{"compound": "Pb3HgTe4", "space_group": "P4/mmm", "method": "vdW-DF", "computed bandgap energy [eV]": 0.0}
{"compound": "PoTeSe4", "space_group": "C2", "method": "LDA", "remark": "doubtful: it relaxed to a cell whose proportions differ from the given one's by over 8%", "computed bandgap energy [eV]": 0.1}
{"compound": "In2ZnTe4", "space_group": "P-42m", "method": "HSE06", "computed bandgap energy [eV]": 1.5, "experimental value": "In2ZnTe4 (β, chalcopyrite type): band gap 1.4 eV"}
{"compound": "Ga3BP4", "space_group": "R3m", "system": "under 20 GPa pressure", "method": "WC", "computed bandgap energy [eV]": 0.3}
{"compound": "TiHf4S6Se4", "space_group": "P3m1", "system": "under uniaxial strain of -0.5% in the [1-100] direction", "method": "CAM-B3LYP", "computed bandgap energy [eV]": 3.4}
{"compound": "Au4PtBa", "space_group": "Cmmm", "system": "under 1 GPa pressure", "method": "HISS", "computed bandgap energy [eV]": 0.0}
{"compound": "GaBNAs", "space_group": "P-6m2", "system": "under 1.5 GPa pressure", "method": "LDA (VWN)", "remark": "doubtful: the gap is so narrow that the bands may be crossed or inverted", "computed bandgap energy [eV]": 0.0}
{"compound": "3R-NbS2", "system": "-0.5% equibiaxial strain in (0001)", "method": "r2SCAN", "computed bandgap energy [eV]": 0.0, "experimental value": "unstrained NbS2 (2H, P63/mmc): band gap 0 eV (a metal, no gap)"}
{"compound": "Al2AuY", "space_group": "Cmcm", "method": "HSE06", "computed bandgap energy [eV]": 0.0}
{"compound": "BiCdMgK3O6", "space_group": "C2", "method": "HSEsol", "computed bandgap energy [eV]": 3.1}
{"compound": "CuRuZrSc", "space_group": "P4mm", "method": "HSE12", "computed bandgap energy [eV]": 0.0}
{"compound": "rock-salt ScS", "space_group": "Fm-3m", "system": "+3.6% uniaxial strain along [110], other dimensions held", "method": "r2SCAN", "computed bandgap energy [eV]": 0.0, "experimental value": "unstrained ScS (Fm-3m): band gap 0 eV (a metal, no gap)"}